DFT (PBEsol) predicts that In2 Mg1 S4 (P-42m, #111) (remark: doubtful) has a hole mass (harmonic mean over directions) of 0.525 m_e.
MACE-MPA-0 (machine-learned potential) gives N3 O1 S2 Sc6 (C2/m, #12) a bulk modulus of 142 GPa.
r2SCAN-L gives Ag1 Cu2 Ir3 Sc6 (Immm, #71) a formation energy of -0.71 eV/atom.
r2SCAN0 predicts that ilmenite-type MgGeO3 ([0001] axis strained by -3%, remaining dimensions unchanged) has a calculated smallest direct gap of 7.358 eV. In experiments on unstrained MgGeO3 (Pbca), the optical gap is 5.68 eV (polycrystal, 295 K, diffuse reflectance).
DFT (r2SCAN) predicts that Ti6Nb2VZn3 (Cmmm) (+2.4% biaxial strain in the (001) plane) has a lowest optical phonon at the zone centre (negative if imaginary) of 42.92 cm⁻¹.
DFT (r2SCAN) gives As1 Cd1 Sb1 Sr2 (Cmc21, #36) (+1% (010) biaxial strain) a volume of 31.9 Å³/atom.
hybrid DFT (HSE06) gives wurtzite BeTe (under 2 GPa pressure) a calculated smallest direct gap of 3.646 eV. In experiments on BeTe (F-43m) at ambient pressure, the smallest direct gap is 4.1 eV (298 K).
rVV10 gives F3 I1 Zn2 (Cm, #8) a volume of 21.8 Å³/atom.